Calculated properties

| Crystal | Space group | System | Theory | Remark | Result | experimental value |
|---|---|---|---|---|---|---|
| Sb₂TaNbS₈ | - | 2D sheet, biaxially strained in plane by -0.5% | HSE06+D3(BJ)-ATM | - | electron work function 5.60 eV | - |
| SnGeSeS₃ | P1 | -1% strain applied along the [001] axis | GGA-PBEsol | - | theoretical smallest valence-to-conduction band gap at the same k-point 1.713 eV | - |
| YSc2AlN4 | I4/mmm | - | r²SCAN | - | volume per atom 11.6 Å³/atom | - |
| Pt₃Fe₅ | Im3̄m | fixed Fe₅Co₃ cell | GGA-PBE | - | average nearest-neighbour interatomic distance 2.470 Å; mean bond length between the Pt site and its 8 nearest neighbours 2.470 Å | - |
| half-Heusler PdMnSb | - | - | r²SCAN | - | D(E) averaged from about 0.2 eV below to about 0.2 eV above EF 0.300 states/eV per atom; average band velocity magnitude at EF 8.600 10⁵ m/s; spin polarization P close to the Fermi level 35.62 %; largest on-site spin moment 4.188 Bohr magnetons | ordered moment 3.95 μB (for Mn, XMCD sum rules) |
| BiCaNa₃Se₄ | P4̄3m | - | SevenNet-l3i5 (machine-learned potential) | without LO-TO splitting | maximum zone-center phonon frequency (no LO-TO splitting) 231 cm^-1 | - |
| AuNa | Fd3̄m | fixed NaIn cell | GGA-PBE | - | D(E) averaged from about 0.2 eV below to about 0.2 eV above EF 0.358 states/eV per atom | - |
| TiSnSrBaO₆ | Pmm2 | - | GGA-PBE | - | theoretical smallest valence-to-conduction band gap at the same k-point 3.021 eV | - |